DFT results

| Compound | Space group | System | measured | Theory | Remark | Volume [Å³/atom] |
|---|---|---|---|---|---|---|
| β-ditantalum nitride | - | [1-100] axis strained uniaxially by -1.2% | - | optPBE-vdW | - | 14 |
| La₄O₃ | I4/mmm | - | - | OFR2 | - | 19 |
| Sc₃TeS₂ | P-3m1 | (0001) biaxial strain, ε = -0.75% | - | r²SCAN+D3(BJ) | - | 22 |
| sulphur | P4₂/mnm | - | S (Fddd): volume 25.76 Å³/atom (298 K, diffraction) | HSE06+D3(BJ) | doubtful: differences from other cells or methods may come from unequal k-meshes, smearings or other settings | 21 |
| indium bismuthide | P2/m | P2/m ordering, 42% unlike pairs | InBi (P4/nmm): volume 29.88 Å³/atom (diffraction) | SevenNet-l3i5 (machine-learned potential) | doubtful: it relaxed to a cell whose proportions differ from the given one's by over 8% | 31 |
| MgAl2S4 | R-3m | - | MgAl2S4 (Pnma): volume 19.10 Å³/atom (diffraction) | DFT-LDA | - | 20 |
| monoclinic silver antimony sulfide | C2/c | (100) biaxial strain, ε = -1.2% | unstrained AgSbS2 (C2/c): volume 23.17 Å³/atom (diffraction) | GGA-PBEsol | - | 22 |
| TaTiIr10 | Pmmm | - | - | GGA-PBEsol | - | 14 |